DFT-r2SCAN run on MnCu2Zn in Fm-3m, No. 225 finished: average volume per atom = 12.8 Å³/atom
r²SCAN+U+rVV10 run on TiCl3 in C2/m finished: average volume per atom = 23.6 Å³/atom [measured: volume 23.39 Å³/atom (diffraction)]
r²SCAN+U run on LiNiO2 in I4_1/amd, No. 141 finished: average volume per atom = 8.2 Å³/atom
DFT-PBE run on TiFeAs in Pnma, No. 62 finished: average volume per atom = 13.6 Å³/atom
DFT-r2SCAN run on Nb3W in Pm-3n finished: average volume per atom = 17.8 Å³/atom
DFT-r2SCAN run on InGePN4 in I-4, No. 82 finished: average volume per atom = 12.4 Å³/atom
r²SCAN+U run on ilmenite-type NaMnCl3 finished: average volume per atom = 23.4 Å³/atom [measured: volume 23.36 Å³/atom (diffraction)]
DFT-HSE06 run on LiCaAlF6 in P31c, No. 159 finished: average volume per atom = 12.3 Å³/atom [measured: LiCaAlF6 (P-31c): volume 11.57 Å³/atom (diffraction)]
DFT-PBE run on Sc2IrHg in Fm-3m finished: average volume per atom = 19.1 Å³/atom
r²SCAN+U run on Cr2V3O6 in C2/m, No. 12 finished: average volume per atom = 10.1 Å³/atom
DFT-r2SCAN run on Zr2Tl3C in P63/mmc finished: average volume per atom = 22.4 Å³/atom
DFT-HSE06 run on Cs2N5(N3) in Imm2 finished: average volume per atom = 20.4 Å³/atom
r²SCAN+U+rVV10 run on Fe(OH)3 in Cc, No. 9 finished: average volume per atom = 7.4 Å³/atom
DFT-r2SCAN run on TlZnVO4 in P6_3, No. 173 finished: average volume per atom = 17.0 Å³/atom
DFT-PBE run on ThPt2 in Imma, No. 74, nonmagnetic calculation finished: average volume per atom = 21.8 Å³/atom
DFT-r2SCAN run on CoBe3 in Pmmn finished: average volume per atom = 8.2 Å³/atom
r²SCAN+U run on MnFe2O6 in P312, No. 149 finished: average volume per atom = 9.5 Å³/atom
r²SCAN+rVV10 run on Cs2Hg3Te4 in Pbcn, No. 60 finished: average volume per atom = 37.8 Å³/atom
DFT-r2SCAN run on Cs2AgScCl6 in Fm-3m, No. 225 finished: average volume per atom = 28.7 Å³/atom
r²SCAN+rVV10 run on NaInTe2 in R-3m, No. 166 finished: average volume per atom = 29.7 Å³/atom [measured: NaInTe2 (I4/mcm): volume 31.53 Å³/atom (diffraction)]
DFT-r2SCAN run on Ag2Cd(CN)4 in C2/m, No. 12 finished: average volume per atom = 18.3 Å³/atom
DFT-PBE run on CaGeO3 in R-3 finished: average volume per atom = 12.0 Å³/atom [measured: CaGeO3 (Pnma): volume 10.32 Å³/atom (diffraction)]
DFT-PBE run on CaHfGeO5 in C2/c finished: average volume per atom = 13.7 Å³/atom
HSEsol run on RbLi2PS4 in I-42m, No. 121 finished: average volume per atom = 21.8 Å³/atom
DFT-r2SCAN run on YTi3(BO3)4 in R32 finished: average volume per atom = 10.3 Å³/atom
DFT-r2SCAN run on SrCoFeO4 in Cc, No. 9 finished: average volume per atom = 14.5 Å³/atom
DFT-r2SCAN run on VMnP4 in Cm finished: average volume per atom = 13.2 Å³/atom
r²SCAN+rVV10 run on Ir3Sb2Te4 in P2_1/c, No. 14 finished: average volume per atom = 22.5 Å³/atom
optB86b-vdW run on Hg2PdI6 in P-1, No. 2 finished: average volume per atom = 37.0 Å³/atom
DFT-PBE run on NiMnFeF6 in P312 finished: average volume per atom = 12.2 Å³/atom
DFT-r2SCAN run on SrBeGe2S6 in P1, No. 1 finished: average volume per atom = 21.9 Å³/atom
r²SCAN+rVV10 run on Au2SnF8 in P-1 finished: average volume per atom = 14.2 Å³/atom